First-principles data

| compound | symmetry | system | theory | remark | result | experimental value |
|---|---|---|---|---|---|---|
| HfZrSe4 | C2/m | - | PET-OMat-S+D3(BJ) (machine-learned potential) | - | atomic volume 24.3 A^3/atom | - |
| ordered Ge0.5Sn1.5SiN4 | C2 | neutral vacancy on the tin sublattice (site 2 of 2), calculated in a cell of 28 atoms | HSE06 | - | theoretical energy gap between occupied and unoccupied states 0.822 eV; net spin magnetic moment per cell 4 μB; max. atomic spin moment ms 0.594 μB | - |
| NbAlMo | P3m1 | (11-20)-oriented surface, thickness t = 6.8 Å | PBEsol | - | work function φ 4.54 eV | - |
| TaNbCS | Imm2 | (010) surface, 9.5 Å film | PBEsol | - | work function φ 4.63 eV | - |
| Ni2AuSn | Fm-3m | neutral vacancy on the gold sublattice, 32-atom supercell, elemental reference states | MACE-MPA-0 (machine-learned potential) | - | formation energy 0.84 eV | - |
| cubic BAs | F-43m | (110) surface, 16.9 Å film | LAK | - | E_vac − E_VBM 5.33 eV | - |
| alpha-LiH2N | - | neutral vacancy on the lithium sublattice (4-fold site), 32-atom supercell, elemental reference states | r²SCAN+D3(BJ) | doubtful: it includes the strain energy of another functional's geometry | formation energy 4.03 eV | - |
| Fe2CoNi | P4/mmm | - | MACE-MPA-0 (machine-learned potential) | - | stiffness matrix element C44 126.3 GPa | - |
| ordered Ga0.5Al0.5N | P3m1 | neutral vacancy on the aluminum sublattice (site 1 of 3), 48-atom supercell, elemental reference states | PBEsol | - | formation energy 9.11 eV | - |
| Ti3MoN2 | Imm2 | - | PBE | - | lattice parameter a 4.165 Å; lattice constant b 4.191 Å; c-axis length 8.635 Å; theoretical density 5.896 g/cm³; average nearest-neighbor distance 2.028 Å; shortest interatomic distance d_min 1.989 Å | - |
| Sb2InP3 | P-6m2 | (11-20)-oriented surface, thickness t = 4.7 Å | MACE-MPA-0 (machine-learned potential) | - | surface formation energy 0.15 J m⁻² | - |
| ordered Zr0.5Ti0.5Te2 | P2/m | - | PET-OMat-S (machine-learned potential) | doubtful: it includes the strain energy of another functional's geometry | ΔHf -0.76 eV per atom | - |
| ZnP2O6 | C2/c | (001)-oriented surface, thickness t = 7.1 Å | PBE | - | E_vac − E_CBM 4.90 eV | - |
| Mg2CdZnO4 | Amm2 | - | PBE | - | bulk modulus B 102 GPa | - |
| Bi2Sb4Te9 | - | neutral antimony-on-tellurium antisite (site 3 of 9) in a sheet, 30-atom supercell, elemental reference states | PBEsol | doubtful | formation energy 1.05 eV | - |
| BN | P-6m2 | sheet, 2 layers | rev-vdW-DF2 | doubtful | E_vac − E_VBM 6.03 eV | - |
| ordered Sn0.125Ge0.125Si0.75O2 | C2 | neutral vacancy on the oxygen sublattice (site 3 of 8), 24-atom supercell, elemental reference states | PBE | doubtful: it includes the strain energy of another functional's geometry | formation energy 3.66 eV | - |
| Sb2Se2Te | - | bismuth atom occupying a tellurium lattice site in a sheet, site fraction 1/7 | PBE | - | lattice parameter a 4.154 Å; separation of the outermost nuclei along the surface normal 7.230 Å; ⟨d⟩ from the doped site to its 6 NNs 3.153 Å; relative change in area per atom 0.104 % | - |
| BeZnO2 | P3m1 | copper atom occupying a beryllium lattice site, site fraction 1/9 | LDA+U | - | net spin magnetic moment per cell 1 μB; max. atomic spin moment ms 0.661 μB | - |
| CdTeMoO6 | P-421m | - | PBE+D3(BJ) | - | atomic volume 14.2 A^3/atom | volume 14.07 Å³/atom (293 K, diffraction) |
| Al2GaB3N3P3 | P31m | - | PBE | - | atomic volume 11.8 A^3/atom | - |
| zircon-type HfSiO4 | - | (110)-oriented surface, thickness t = 4.7 Å | r²SCAN | - | E_vac − E_CBM 3.78 eV | - |
| Na4SeSO8 | F222 | - | r²SCAN | - | lattice parameter a 5.984 Å; lattice constant b 9.915 Å; c-axis length 12.42 Å | - |
| wurtzite InSb | - | (10-10)-oriented surface, thickness t = 3.9 Å | LDA | - | E_vac − E_VBM 5.02 eV | InSb (F-43m): ionisation energy 4.77 eV (photothreshold) |
| TaVN2 | P-6 | - | PBEsol | - | ΔHf -1.29 eV per atom | - |
| MgGeBr6 | R3 | free-standing 2D crystal, 1 ML | HSE06 | - | theoretical band-gap energy 2.62 eV | - |
| InAlSb2 | P3m1 | neutral Sb vacancy (next to 1 Al and 3 In), 36-atom cell | r²SCAN | doubtful | net spin magnetic moment per cell 0.249 μB; max. atomic spin moment ms 0.020 μB | - |
| InBAlAs3 | Imm2 | (100)-oriented surface, thickness t = 7.6 Å | revPBE+D3(BJ) | - | work function φ 4.39 eV | - |
| In2NP | R3m | - | PBEsol | - | ΔHf 0.06 eV per atom | - |
| RuFe | Pm-3m | (110)-oriented surface, thickness t = 4.2 Å | PBE | - | average nearest-neighbor distance 2.526 Å; slab thickness d between the centres of the outermost atoms 2.454 Å; shortest interatomic distance d_min 2.526 Å | - |
| baddeleyite-type HfO2 | - | neutral vacancy on the oxygen sublattice (3-fold site), calculated in a cell of 24 atoms | PBE | - | mean outward relaxation of the nearest neighbours around the defect -0.018 Å; largest displacement of a host atom 0.068 Å | - |
| ordered Hf0.5Zr0.5Ge0.5Si0.5O4 | I-4 | - | PW91 | - | theoretical band-gap energy 4.09 eV | - |